Computed values

At the PET-OMat-S (machine-learned potential) level, Hf2LiCl6 (P-31m) (at 0.5 GPa) shows a mean atomic volume of 21.7 Å³/atom. At the SevenNet-0 (machine-learned potential) level, ordered Ti0.5Hf0.5Mn2 (P-3m1) shows an enthalpy of formation of -0.30 eV per atom. According to MACE-MPA-0 (machine-learned potential), Al4RuIr5Ta2 (I4/mmm) has an enthalpy of formation of -0.83 eV per atom. At the PET-OMat-S (machine-learned potential) level, LaVNO (P4/mmm) shows a Voigt–Reuss–Hill shear modulus of 64.45 GPa, an aggregate Young's modulus Y (VRH) of 165.6 GPa, a largest normal-mode wavenumber at the simulation cell's Brillouin-zone center of 511.2 cm^-1, a Voigt-Reuss-Hill Poisson ratio ν_VRH of 0.285, a polycrystalline longitudinal elastic wave velocity vl of 5.987 km/s and a polycrystalline transverse sound velocity of 3.283 km/s. According to HSE06+D3, xenon (Fm-3m) (at 2 GPa) has a CBM effective mass of 0.34 m_e. According to PBEsol, InMoO4 (P-3m1) has a CBM effective mass of 2.61 m_e. As measured, unstrained CuNpPO (P4/nmm) has a volume of 14.57 Å³/atom (100 K, diffraction). At the PBEsol level, CuNpPO (P4/nmm) (+2.4% uniaxial strain along [001]) shows a mean atomic volume of 14.0 Å³/atom. According to PBEsol, SbN3 (R3) has a mean atomic volume of 12.7 Å³/atom. According to MACE-MPA-0 (machine-learned potential), In3SiCP2N (Pm) has a mean atomic volume of 18.2 Å³/atom. At the PET-OMat-S (machine-learned potential) level, CuRu4 (Immm) (+1.2% biaxial strain in the (001) plane) shows a mean atomic volume of 13.7 Å³/atom. At the PBEsol level, Rh2USi2 (Fmmm) (+0.75% biaxial strain in the (110) plane) shows a net magnetic moment μ of 0.00 μ_B/atom. According to LDA, C28H32CdO9 (C2) (at 3 GPa) has a CBM effective mass of 2.60 m_e. According to r2SCAN, WZr2Ge6 (C222) has a θD from elastic constants of 442.3 K. At the PBEsol level, Sr2AuCuP2 (P-6m2) shows a min. optical phonon freq. at Γ (imag. as negative) of 73.89 cm^-1. At the r2SCAN+rVV10 level, As2SSe2 (C2/m) (at 0.5 GPa) shows a mean atomic volume of 23.1 Å³/atom. According to HSE06, CdCa2O3 (Immm) has a mean atomic volume of 13.6 Å³/atom. According to r2SCAN+D3(BJ)-ATM, C8H14O6Te2 (P-1) has a mean atomic volume of 9.5 Å³/atom. At the r2SCAN+D3(BJ) level, HfTiS2Se2 (P-3m1) shows a mean atomic volume of 22.0 Å³/atom. At the r2SCAN+D4 level, AgLa2LiO2Se2 (P-4m2) shows a harmonic mean of the directional hole effective masses of 0.593 m_e. At the r2SCAN level, Zn4PbTe5 (I-4m2) shows a cell length a of 4.392 Å, a unit-cell parameter c of 32.90 Å, a crystal density of 5.792 g/cm³ and an average nearest-neighbor distance ⟨dNN⟩ of 2.705 Å. At the TM level, NbW2AlC2 (P63/mmc) shows an enthalpy of formation of -0.25 eV per atom. At the r2SCAN level, Cs2FeSe2O6 (R-3m) (remark: doubtful) shows a CBM effective mass of 4.41 m_e. According to r2SCAN, Pt4Co2Cu2Fe (Cm) has an average DOS within approximately ±0.2 eV of the Fermi level of 0.568 states/eV per atom, an electron spin polarization in an energy window around EF of -48.37 % and a maximum atom-resolved spin moment of 3.261 μ_B. According to r2SCAN, cubic TiS2 (Fd-3m) (+1.12% shear strain between [001] and [110]) has an average nearest-neighbor distance ⟨dNN⟩ of 2.426 Å, a minimum first-shell distance around Ti of 2.424 Å and a longest Ti bond length in the first coordination shell of 2.431 Å.